Calculated properties

formula; space group; case; theory; result; expt.
tetragonal Fe5Ni4; I4/mmm; -; DFT (r2SCAN); "shear modulus μ 72 GPa; Young's modulus 193 GPa"; -
rhombohedral Sc8ZrN6; R-3; -; r2SCAN, from the Fermi surface; mean plasma frequency 3.15 eV; -
Ca2ZnSe3; Cc; -; TASK; theoretical TASK band gap indirectness (E_dir − Eg) 0.35 eV; -
trigonal AlSiTe3; P-31m; -; HSE06+D3; average volume per atom 27.0 Å³/atom; -
ilmenite-type ZnTiO3; R-3; (0001) surface; DFT (r2SCAN); surface energy per unit area 0.73 J m-2; -
tetragonal BiSc4Te3; I4/mmm; -; DFT (r2SCAN); "imaginary part of the interband dielectric function averaged over 800–2500 nm 4.9; spectrally averaged (700–1350 nm) volume-normalised absorption of a small nanosphere in water 16.3 μm² per μm³; spectrally averaged (400–700 nm) volume-normalised absorption of a small nanosphere in water 14.1 μm² per μm³"; -
tetragonal CaSc2Au3; P4/mmm; -; DFT (r2SCAN); "shear modulus μ 33 GPa; Young's modulus 87 GPa"; -
tetragonal Ca2HgZnS4; I-42m; -; DFT (r2SCAN); total magnetic moment per atom 0.00 μB/atom; -
BiGaTeO6; P312; -; r2SCAN with the gap of HSE06, with independent particles; "imaginary part of the film's refractive index at 365 nm 0.00; n_film(365 nm) 2.30"; -
monoclinic Pr2C2H; C2/m; -; DFT (r2SCAN); E_f -0.42 eV per atom; -
MgAgBi; F-43m; -; r2SCAN+rVV10; "shear modulus μ 18 GPa; Young's modulus 49 GPa"; -
orthorhombic Er2Ir3Sn5; Cmc2_1; -; DFT (r2SCAN); K0 126 GPa; -
Sr2MgGe2O7 melilite; -; -; DFT (r2SCAN); K0 84 GPa; -
NbSe5; Cmcm; -; DFT (r2SCAN); "hyperbolic bandwidth 0.06 eV; CIELAB chroma 7; lightness in CIE L*a*b* colour space 67; red–green coordinate a* 1; b* (yellowness/blueness) 7; minimum plasma energy over polarizations 0.80 eV"; -
tetragonal Sr3AlO4F; I4/mcm; -; hybrid DFT (HSE06); average volume per atom 14.2 Å³/atom; -
monoclinic SrNb2O6; C2/c; -; r2SCAN+rVV10; K0 121 GPa; -
stannite-type Cu2ZnSiS4; -; -; DFT (r2SCAN); "volumetric mass density 4.05 g cm⁻³; energy relative to competing phases -12 meV atom⁻¹; energy of cohesion 3.89 eV per atom"; Cu2ZnSiS4 (orthorhombic wurtz-stannite, Pmn21): density = 3.94 g/cm³ (observed)
hexagonal Re2N; P6_3/mmc; -; DFT (PBEsol); "shear modulus μ 205 GPa; Young's modulus 530 GPa"; -
monoclinic Tb5Ru2O12; C2/m; -; DFT (r2SCAN); average volume per atom 13.2 Å³/atom; -
rock-salt NdSe; -; -; DFT (r2SCAN); "plasma energy ħω_p (r2SCAN) 6.35 eV; r2SCAN resistivity of a square wire of width 8 nm at 300 K 41.3 μΩ cm; phonon contribution to the electrical resistivity at 77 K (Ziman formula) 6.67 μΩ cm; τ_Drude (300 K, r2SCAN) 3.9 fs; r2SCAN relative temperature coefficient of the electron-phonon resistivity, d(ln ρ)/dT, at 300 K 0.342 % per K; resistivity anisotropy ρ_max/ρ_min (r2SCAN) 1.00"; -
orthorhombic Sc2AlSi; Amm2; -; DFT (r2SCAN); "electron–phonon coupling constant times mean square phonon energy (r2SCAN, including any spin–orbit correction) 193 meV²; logarithmic average phonon frequency ω_log in r2SCAN, including any spin-orbit correction 24.0 meV; pair-breaking current density in the absence of defects 0.00 MA/cm²"; -
tetragonal WSi; P4/nmm; -; the bands' velocities (r2SCAN, with PBEsol's spin-orbit correction); r2SCAN plasma energy including any spin-orbit correction 3.12 eV; -
tetragonal AcGe2; I4_1/amd; (103) slab; DFT (r2SCAN); surface energy per unit area 0.67 J m-2; -
AgZn2GaSe4; I-42m; -; a fit to the RPA's screening (on r2SCAN's bands); range-separation parameter μ 1.21 Å⁻¹; -
WCrB2; Amm2; -; DFT (r2SCAN); K0 293 GPa; -
trigonal YSc2N3; P-3m1; -; DFT (r2SCAN); average volume per atom 12.4 Å³/atom; -
cubic ZrVF6; Fm-3m; -; DFT (r2SCAN); "shear modulus μ 36 GPa; Young's modulus 94 GPa"; -
rock-salt LuS; -; -; DFT (r2SCAN); "shear modulus μ 48.9 GPa; Young's modulus 128 GPa"; -
Y3AgN; Imma; -; DFT (r2SCAN); E_f -0.92 eV per atom; -
orthorhombic YGe3; Cmcm; (130) slab; DFT (r2SCAN); work function φ 4.02 eV; -
hexagonal RbScO2; P6_3/mmc; (10-12) slab; DFT (r2SCAN); surface energy per unit area 0.71 J m-2; -
MgGeO3 ilmenite; -; -; r2SCAN+U; low-frequency dielectric constant 10.2; MgGeO3 (Pbca): static permittivity = 6.8 (polycrystal, microwave dielectric measurement)